α-SnO (P4/nmm), +3.6% biaxial strain in the (001) plane, other dimensions held by PBE+D3 -> calculated smallest direct gap 1.879 eV [experimental value: unstrained SnO (P4/nmm): smallest direct gap 2.5 eV]
N8Si5Zr (Pm), -1.5% equibiaxial strain in (010) by GFN1-xTB (tight binding) -> calculated smallest direct gap 1.674 eV
tellurium diiodide (P4_2/mnm) by r2SCAN+D3(BJ) -> calculated smallest direct gap 1.028 eV
PbSeTe5Zn5 (P3m1) by HSE06@PBE -> calculated smallest direct gap 0.969 eV
tin dioxide (P1) by GGA-PBEsol -> calculated smallest direct gap 2.363 eV [experimental value: SnO2 (rutile, P42/mnm): band gap 3.5 eV]
AlGaS3 (Pmn2_1) by HSE06@PBE -> calculated smallest direct gap 2.579 eV
smithsonite (zinc carbonate) (R-3c) by optB88-vdW -> calculated smallest direct gap 4.682 eV
CaTiO3 (P4mm), on the lattice of PbTiO3 by HSEsol -> calculated smallest direct gap 4.446 eV [experimental value: unstrained CaTiO3 (orthorhombic perovskite, Pnma): smallest direct gap 3.5 eV (Gamma-Gamma, approximate)]
h-BN (P63/mmc), at 4 GPa by rev-vdW-DF2 -> calculated smallest direct gap 3.171 eV [experimental value: BN (hexagonal (layered), P63/mmc): smallest direct gap 6.42 eV (film, 300 K, photocurrent excitation spectroscopy)]
CdF3HMg (Cmcm) by PBE0@PBE -> calculated smallest direct gap 7.013 eV
rutile titanium dioxide (P4_2/mnm), ε_[001] = +1.2%, uniaxial by GW (G0W0 from PBE) -> calculated smallest direct gap 3.002 eV [experimental value: unstrained TiO2 (rutile, P42/mnm): smallest direct gap 3.2 eV]
CaO6PbTi2 (P4/mmm) by optB86b-vdW -> calculated smallest direct gap 2.019 eV
Cd4Mg3Te8Zn (I-4m2), 0.5 GPa by GGA-PBEsol -> calculated smallest direct gap 1.222 eV
InN3Y2 (P-3m1) by r²SCAN -> calculated smallest direct gap 2.361 eV
As2Ga6P3Sb (P3m1) by rSCAN (remark: doubtful: the gap is so narrow that the bands may be crossed or inverted) -> calculated smallest direct gap 0.034 eV
4H-silicon carbide, (0001) in-plane biaxial strain of +3.6%, no out-of-plane cell relaxation by GW (G0W0 from PBE) -> calculated smallest direct gap 4.072 eV [experimental value: unstrained SiC (cubic, F-43m): smallest direct gap 6.0 eV (300 K)]